When bulk GeO2 (rutile, P42/mnm) is measured, the band gap is 4.68 eV (10 K, optical absorption).
Q: What does HSE06@PBE give for the (001) surface of rutile GeO2 (space group P42/mnm) (4.4 Å film)?
A: The calculated VBM–CBM gap is 2.07 eV.

In experiments on WSSe (P3m1), the optical gap is 1.84 eV (film, 1 layer, photoluminescence band centre).
Q: What does DFT-LDA give for a 2D form of trigonal WSSe (space group P-3m1) (3-layer)?
A: The calculated VBM–CBM gap is 0.81 eV.

Q: What does PBE0@PBE give for InGaSe2 (space group P-3m1)?
A: The calculated VBM–CBM gap is 1.76 eV.

Task: estimate the GGA-PBEsol result for orthorhombic ordered Cs0.5Rb0.5O (space group Imm2).
Answer: calculated VBM–CBM gap 1.73 eV

Task: estimate the MS2 result for BiSbTe3 (space group R3m) (remark: doubtful: the gap is so narrow that the bands may be crossed or inverted).
Answer: calculated VBM–CBM gap 0.08 eV

Q: What does r2SCAN+D3(BJ) give for tetragonal LiBeP (space group P4/nmm)?
A: The calculated VBM–CBM gap is 1.56 eV.

Q: What does mBJ give for monoclinic Bi2InSbTe3Se3 (space group Cm)?
A: The calculated VBM–CBM gap is 0.44 eV.

Q: What does GLLB-SC give for tetragonal LiAgCl2 (space group P4/mmm)?
A: The calculated VBM–CBM gap is 2.82 eV.

Q: What does SCAN give for monoclinic In6P2As3Sb (space group Cm)?
A: The calculated VBM–CBM gap is 0.00 eV.

Q: What does HSE03 give for a sheet of ZrSnS2Te2?
A: The calculated VBM–CBM gap is 0.00 eV.

Q: What does GGA-PBE give for the (101) surface of Bi2O2Te (space group I4/mmm) (7.7 Å film)?
A: The calculated VBM–CBM gap is 0.92 eV.

Q: What does SCAN give for monoclinic GaAl3PAs3(010) surface (space group Cm) (film thickness 4.0 Å)?
A: The calculated VBM–CBM gap is 2.19 eV.

Q: What does GGA-PBE give for orthorhombic ordered MoGe0.5Si1.5(010) surface (space group Amm2) (film thickness 9.1 Å)?
A: The calculated VBM–CBM gap is 0.00 eV.

Task: estimate the DFT-LDA result for a (101) film of Th2Cu (about 9 Å thick, with Ag for the outermost Cu).
Answer: calculated VBM–CBM gap 0.00 eV

In the lab, AgRhO2 (R-3m) shows an optical gap of 1.7 eV (the onset of absorption, at an unstated temperature, by diffuse reflectance, on a powder in KBr).
Task: estimate the GGA-PBE result for delafossite AgRhO2 (space group R-3m).
Answer: calculated VBM–CBM gap 0.44 eV

Q: What does r2SCAN meta-GGA give for the (100) surface of MoNi3 (space group Pmmn) (4.2 Å film)?
A: The calculated VBM–CBM gap is 0.00 eV.